Calculated properties

SOGGA11 run on ordered Sc0.5Al0.5N (space group P4/nmm) finished: calculated lowest direct bandgap = 0.416 eV
DFT-PBEsol run on In3BSbAs3 (space group R3m) finished: cell volume per atom = 26 A^3/atom
PBEsol+SOC run on ReO3-type WO3, (111) biaxial strain, ε = +1.2% (remark: without LO-TO splitting) finished: ω_max(Γ) = 571 cm⁻¹
DFT-r2SCAN run on MgMn2Zn4O7 (space group R3m) (remark: not the ground state) finished: mean density of states in a window of roughly ±0.4 eV centred on EF = 0.065 states/eV per atom, spin polarization near the Fermi level = 88.31 %, largest local spin magnetic moment μ_spin = 4.167 μ_B
DFT-PBEsol run on YCu3Sb2 (space group P-3m1) finished: minimum optical phonon frequency ω_min at the Γ point (imaginary modes negative) = 59.99 cm⁻¹
DFT-r2SCAN run on LaInO3 (space group Imma) finished: cell volume per atom = 14 A^3/atom; vs lab value: LaInO3 (Pnma): volume 13.97 Å³/atom (295 K, diffraction)
rVV10 run on P (space group P2/m), -0.5% axial strain in the [010] direction finished: minimum optical phonon frequency ω_min at the Γ point (imaginary modes negative) = 146.6 cm⁻¹
DFT-HSE06 run on NiPtCl6 (space group R-3) finished: total magnetic moment per atom = 0.2 Bohr magnetons per atom
PET-OMat-S (machine-learned potential) run on KSbTe2 (space group R3m) finished: second-order elastic constant C44 = 12.96 GPa, Hill-averaged Poisson ratio = 0.290, vL (polycrystal) = 2.969 km s⁻¹, polycrystalline transverse sound velocity = 1.613 km s⁻¹, Debye characteristic temperature from elastic data = 161.1 K
DFT (LDA) run on PdRh2Ga3 (space group P4/mmm) finished: cell volume per atom = 13 A^3/atom
r²SCAN+D3(BJ) run on Ta2NbSe6H3 (space group Cm) finished: cell volume per atom = 17 A^3/atom
optB88-vdW run on ordered Hf0.5Zr0.5S1.5Te0.5 (space group P3m1), (0001) biaxial strain, ε = +1.5% finished: mean density of states in a window of roughly ±0.2 eV centred on EF = 0.210 states/eV per atom, strain energy = 4.410 meV/atom, half-trace of the in-plane stress tensor (compression negative) = 1.940 GPa